Calculated properties

## MgMoMn2B4 (space group Pmmm)
DFT-r2SCAN results
volume: 10 Å³ per atom

## WCrNi (space group Imma), +2% biaxial strain in the (010) plane
DFT-r2SCAN results
volume: 13 Å³ per atom

## T′-lanthanum copper oxide (space group I4/mmm), (100) in-plane biaxial strain of -0.8%
MACE-MPA-0 (machine-learned potential) results
volume: 15 Å³ per atom
measured: unstrained La2CuO4 (Cmce): volume = 13.63 Å³/atom (diffraction)

## chalcopyrite AgAlS2 (space group I-42d)
PET-OMat-S (machine-learned potential) results
volume: 22 Å³ per atom
measured: volume = 20.80 Å³/atom (diffraction)

## tetragonal manganese zinc tin nitride Mn6ZnSnN2 (space group P4/mmm)
DFT (LDA) results
volume: 10 Å³ per atom

## GeSb2Se4 (space group I-4m2)
DFT-r2SCAN results
volume: 26 Å³ per atom

## orthorhombic InGa3As2Bi2 (space group Pmm2)
DFT-PBEsol results
volume: 28 Å³ per atom

## rhombohedral lithium scandium bismuth oxide LiSc2BiO6 (space group R3), ordered R3 structure with 100% unlike-atom pairs
DFT-r2SCAN results
volume: 12 Å³ per atom

## tetragonal aluminum lanthanum silicide Al2LaSi2 (space group P4/mmm)
DFT-r2SCAN results
volume: 19 Å³ per atom

## Ga4BN2As3 (space group R3m)
DFT-r2SCAN results
volume: 17 Å³ per atom

## trigonal yttrium lutetium nitride YLuN2 (space group P-3m1)
optB88-vdW results
volume: 14 Å³ per atom

## alpha-oxygen (O), at 3 GPa
r2SCAN+D3(BJ) results
volume: 13 Å³ per atom

## trigonal Ti2PdNi3Al2 intermetallic (space group P3m1), [1-100] axis strained uniaxially by +1%
DFT-r2SCAN results
volume: 14 Å³ per atom

## orthorhombic scandium titanium nitride Sc2TiN3 (space group Cmcm)
DFT-PBEsol results
volume: 10 Å³ per atom

## monoclinic Bi2GaSbTe6 (space group Pm)
rVV10 results
volume: 34 Å³ per atom

## tetragonal Cs2AgSiBr5Cl (space group I4mm)
DFT-r2SCAN results
volume: 31 Å³ per atom

## hexagonal Pt5Cu intermetallic (space group P-62m)
DFT-r2SCAN results
volume: 15 Å³ per atom

## orthorhombic FeCoPtNi intermetallic (space group Pmmm), [010] axis strained uniaxially by +0.5%
EAM (force field) results
volume: 12 Å³ per atom

## cubic rubidium potassium zinc selenide RbKZnSe (space group F-43m)
AM05+U results
volume: 33 Å³ per atom

## tetragonal Ti3Cu4 intermetallic (space group I4/mmm), (001) in-plane biaxial strain of -1.2%
EAM (force field) results
remark: doubtful: it relaxed to a cell whose proportions differ from the given one's by over 8%
volume: 14 Å³ per atom
measured: unstrained Ti3Cu4 (I4/mmm): volume = 13.86 Å³/atom (diffraction)

## tetragonal Rb2CdGeO4 (space group I-4)
DFT-HSE06 results
volume: 18 Å³ per atom

## CsPbBr3 (space group P4/mbm), -2% uniaxial strain along [100]
DFT-PBEsol results
volume: 39 Å³ per atom
measured: unstrained CsPbBr3 (Pnma): volume = 39.66 Å³/atom (293 K, diffraction)

## TaIr5 (space group C2/m)
DFT-r2SCAN results
volume: 15 Å³ per atom

## monoclinic lead tin mercury sulfide Pb3Sn2HgS6 (space group C2/m)
PET-MAD-S 1.6 (machine-learned potential) results
volume: 26 Å³ per atom

## rhombohedral Ir2Cu5 intermetallic (space group R-3m)
optPBE-vdW results
volume: 13 Å³ per atom

## MnCuCoAl (space group F-43m)
SevenNet-0 (machine-learned potential) results
volume: 12 Å³ per atom

## Sn4Si3Ge (space group P3m1)
PET-OMAD-S (machine-learned potential) results
volume: 27 Å³ per atom

## hexagonal zirconium ruthenium silicide ZrRuSi (space group P-62m)
SG4 results
volume: 16 Å³ per atom
measured: volume = 15.78 Å³/atom (diffraction)

## trigonal PbHg3SSe3 (space group P3m1), (0001) in-plane biaxial strain of -1.5%
vdW-DF3-opt2 results
volume: 31 Å³ per atom

## orthorhombic ZrNbSiGe (space group Pmmm), (100) in-plane biaxial strain of -0.5%
DFT-PBEsol results
volume: 17 Å³ per atom

## monoclinic YBiC3N6 (space group Cm)
DFT-PBEsol results
volume: 13 Å³ per atom

## Lu2S3 (space group R-3m)
vdW-DF2 results
volume: 27 Å³ per atom